Crystal & Space group & System & Functional & Remark & Result & experiment \\
\hline
Cr1 F6 Li2 & P4₂/mnm & palladium replacing lithium, substitution level 1/8 & PBE0 & - & calculated HOMO-LUMO gap 2.203 eV; total magnetic moment per cell 11 μB; maximum site-projected spin moment 2.570 μB & - \\
Co1 Nb1 P1 & Pnma & (010) surface, 5.4 Å slab & r²SCAN & - & nearest-neighbor distance averaged over all atoms 2.312 Å; height difference between the highest and lowest nuclei in the film 3.798 Å; min. internuclear distance 2.160 Å & - \\
Ag3 Au1 Ba2 Sn4 & P-4m2 & palladium replacing gold, substitution level 1/4 & r²SCAN & - & density of states within about 0.4 eV of the Fermi energy 0.465 states/eV per atom & - \\
Hf1 N4 Ti2 V1 & P4mm & tin replacing titanium (site 1 of 2), substitution level 1/8 & MS-B86bl & doubtful: the cells may be in different spin or electronic states, so their differences needn't come from the stated change & density of states within about 0.4 eV of the Fermi energy 0.412 states/eV per atom & - \\
Hf6 N8 Nb1 Zr1 & P3m1 & carbon replacing nitrogen (site 7 of 8), 12.5% C substitution & HSE06 & - & density of states within about 0.4 eV of the Fermi energy 0.189 states/eV per atom & - \\
C1 Sb2 Sc2 Y2 & I4/mmm & - & HSE06 & doubtful: it includes the strain energy of another functional's geometry & formation energy from the elements -1.1 eV per atom & - \\
eulytine (bismuth orthosilicate) & - & molybdenum replacing silicon, substitution level 1/6 & HSE06 & - & calculated largest energy gap near the Fermi level 2.781 eV; calculated HOMO-LUMO gap 2.118 eV & undoped Bi4Si3O12 (I-43d): optical gap 4.35 eV (single crystal, transmission cut-off wavelength) \\
Ag3 Co1 Cu2 & C2/m & - & EAM (force field) & without LO-TO splitting & highest optical phonon frequency at Γ 235 cm^-1 & - \\
Cl6 In1 Na3 & R-3 & neutral sodium vacancy (site 2 of 2), 30 atoms/cell & r²SCAN & - & calculated largest energy gap near the Fermi level 4.192 eV; calculated HOMO-LUMO gap 0.000 eV & - \\
Hf4ZrSe10 & C2/m & sheet, 2 layers & HISS & - & electron affinity (EA) 4.9 eV & - \\
Co6Pd & I4/mmm & - & PBEsol & - & transverse wave speed c_T in a polycrystalline solid 3.266 km s⁻¹; Debye temperature derived from elastic moduli 487.3 K & - \\
Al1 Ru3 Sc2 & Cmmm & (010) surface, 19.7 Å slab & LDA & doubtful: it includes the strain energy of another functional's geometry & surface formation energy 2.3 J/m^2 & - \\
Pd3 Rh2 & R-3m & (10-11) surface, 9.4 Å slab & HSE03 & - & work function 5.0 eV & - \\
CaAl2Te4 & I422 & (100) surface, 4.0 Å film & r²SCAN & - & E_vac − E_VBM 5.7 eV & - \\
Cu1 Ge2 Zr1 & P4/nmm & nickel replacing copper, substitution level 1/8 & HSE06 & - & density of states within about 0.4 eV of the Fermi energy 0.351 states/eV per atom & - \\
Al3 Ni1 Ti12 & P4/mmm & germanium replacing aluminum (site 2 of 2), substitution level 1/6 & r²SCAN & - & substitution energy E_sub -0.7 eV & - \\